Computed values

Ti₂VC₂ (R3̄m)
functional: r2SCAN+D3(BJ)
cell volume per atom: 11.2 Å^3/atom

In2SSe2 (I41md)
functional: r²SCAN
cell volume per atom: 34.0 Å^3/atom

HfZrTi2Ni4Ge4 (Pm), +2.25% shear strain between [010] and [001]
functional: r²SCAN
calculated bandgap energy: 0.66 eV

LaAlCO (P6₃mc)
functional: GW (G0W0@HSE06)
calculated smallest direct gap: 2.535 eV

Mg4LaY (F-43m)
functional: PET-MAD-S 1.6 (machine-learned potential)
remark: without LO-TO splitting
highest optical phonon frequency at Γ: 315 cm^-1

Sr₂RuAlO₆ (Fm3̄m), +0.5% biaxial strain in the (001) plane
functional: GGA-PBEsol
remark: not the ground state
lowest optical-branch frequency at the BZ center (negative for an imaginary mode): -29.96 cm^-1

LuBiO₄ (C2/c)
functional: SevenNet-l3i5 (machine-learned potential)
cell volume per atom: 13.0 Å^3/atom

Cu₇Co (Fm3̄m), on the lattice of Rh7Co
functional: MACE-MPA-0 (machine-learned potential)
remark: without LO-TO splitting
highest optical phonon frequency at Γ: 161 cm^-1

wurtzite cadmium telluride
functional: sX-LDA
remark: without LO-TO splitting
highest optical phonon frequency at Γ: 149 cm^-1
experiment: CdTe (F-43m): highest zone-centre phonon 141 cm⁻¹ (Raman scattering)

Sr₂NiCuSb₂ (P6̄m2)
functional: LDA
cell volume per atom: 23.9 Å^3/atom

Mg₂Mn₂Ti (I4/mmm)
functional: mBEEF
remark: doubtful
average DOS within approximately ±0.2 eV of the Fermi level: 0.600 states/eV per atom
electron spin polarization in an energy window around EF: -20.79 %
maximum local spin moment: 3.646 μ_B

cubic CaZrF6 (Fm-3m), +0.8% biaxial strain in the (001) plane
functional: GGA-PBEsol
remark: without LO-TO splitting
highest optical phonon frequency at Γ: 612 cm^-1
experiment: unstrained CaZrF6 (Fm-3m): highest zone-centre phonon 637 cm⁻¹ (powder, 295 K, micro-Raman)